Simulation summary

| Compound | Space group | Case | Method | Atomic volume [A^3/atom] | observed |
|---|---|---|---|---|---|
| Ag2CdS2Se2Si | C2 | uniaxial strain ε = -1.6% along [010] | PET-OMat-S (machine-learned potential) | 24.4 | - |
| Cu2ZnSiS4 | Pmn21 | +1.5% uniaxial strain along [001] | r2SCAN | 18.0 | unstrained Cu2ZnSiS4 (Pmn21): volume = 18.26 Å³/atom (296 K, diffraction) |
| MoSi3Ti4 | Cmmm | at 4 GPa | PBEsol | 14.1 | - |
| MoNiRuW | Pmm2 | - | OFR2 | 13.8 | - |
| ZnInAsTe | R3m | - | PET-OMAD-S (machine-learned potential) | 28.2 | - |
| BaGe2O6Pb | Fm-3m | - | WC | 11.7 | - |
| ClNiO3Sr2 | P4/nmm | - | r2SCAN+rVV10 | 15.0 | - |
| Ag2Cu7 | Immm | - | PBEsol | 12.6 | - |
| MoSe6Ti3 | R-3 | - | SevenNet-l3i5 (machine-learned potential) | 20.4 | - |
| Nb6GaGe | Pm-3 | - | PBEsol | 16.7 | - |
| SiTaTi | P-62m | - | PET-OMat-S (machine-learned potential) | 15.8 | - |
| C10H18Br2N4S2Sn | P-1 | at 6 GPa | PET-OMAD-S+D3(BJ) (machine-learned potential) | 8.4 | C10H18Br2N4S2Sn (P-1) at ambient pressure: volume = 11.75 Å³/atom (293 K, diffraction) |